Computed values

According to hybrid DFT (HSE06), As2O5 in P41212 has a calculated bandgap energy of 3.7 eV.
According to DD-r2SCANH with spin-orbit coupling, Ag2BeSiSe4 in I-4, tetragonal has a calculated bandgap energy of 2.7 eV.
At the an optimally tuned hybrid with spin-orbit coupling level, CdInAsS in R3m, rhombohedral shows a calculated bandgap energy of 0.9 eV.
Experiment gives BaTa2O6 (orthorhombic) a band gap of 4.1 eV. According to hybrid DFT (HSE06), BaTa2O6 in Fm-3m has a calculated bandgap energy of 3.5 eV.
Experiment gives Sr5Nb4O15 (P-3c1) an optical gap of 4.04 eV (at an unstated temperature, from the onset of diffuse reflectance, on a powder). According to G0W0 with spin-orbit coupling, Sr5Nb4O15 in P-3c1, trigonal has a calculated bandgap energy of 4.8 eV.
At the DD-RSH-CAM with spin-orbit coupling level, CuZn2AlS4 in I-42m, tetragonal shows a calculated bandgap energy of 3.9 eV.
At the hybrid DFT (HSE06) level, RbBiTe2 in R-3m, rhombohedral shows a calculated bandgap energy of 1.6 eV.
At the DFT (r2SCAN) level, NiV9O15 in P-1, triclinic shows a calculated bandgap energy of 0.0 eV.
According to r2SCAN+rVV10, HfSe2S in P2_1/m, monoclinic has a calculated bandgap energy of 0.6 eV.
At the hybrid DFT (HSE06) level, HgGeSb2 in I-42d, tetragonal shows a calculated bandgap energy of 0.0 eV.
According to hybrid DFT (HSE06), K2SrZn2O4 in C2/m, monoclinic has a calculated bandgap energy of 3.5 eV.
According to PBE0, In2SiF6 in Fm-3m, cubic has a calculated bandgap energy of 5.6 eV.
According to hybrid DFT (HSE06), AgSeCN in R3m, rhombohedral has a calculated bandgap energy of 2.9 eV.
At the hybrid DFT (HSE06) level, NaBaSn in Imm2, orthorhombic shows a calculated bandgap energy of 0.2 eV.
At the hybrid DFT (HSE06) level, CsBC2F8 in P21/m shows a calculated bandgap energy of 8.4 eV.
At the HSE06+D3 level, Sb3Te2S in P-3m1 shows a calculated bandgap energy of 0.0 eV.
According to DFT (r2SCAN), Fe3Rh in P4/mmm, tetragonal has a calculated bandgap energy of 0.0 eV.
At the hybrid DFT (HSE06) level, Hg3BeS4 in Pmn21 shows a calculated bandgap energy of 1.4 eV.
At the hybrid DFT (HSE06) level, CdNi7C32O32 in R3, rhombohedral shows a calculated bandgap energy of 2.6 eV.
In the lab, Cu2MgSiS4 (Pmn21) shows a band gap of 3.2 eV (orthorhombic). According to DD-RSH-CAM with spin-orbit coupling, wurtzite-stannite Cu2MgSiS4 has a calculated bandgap energy of 3.8 eV.
According to DFT (r2SCAN), MgHf2O5 in Cmcm has a calculated bandgap energy of 5.4 eV.
At the hybrid DFT (HSE06) level, SrBiO2(NO3) in Cm, monoclinic shows a calculated bandgap energy of 3.3 eV.
According to hybrid DFT (HSE06), YInSe3 in Cmc2_1, orthorhombic has a calculated bandgap energy of 2.2 eV.
At the evGW0 level, BiAlS3 in Ama2, orthorhombic shows a calculated bandgap energy of 3.1 eV.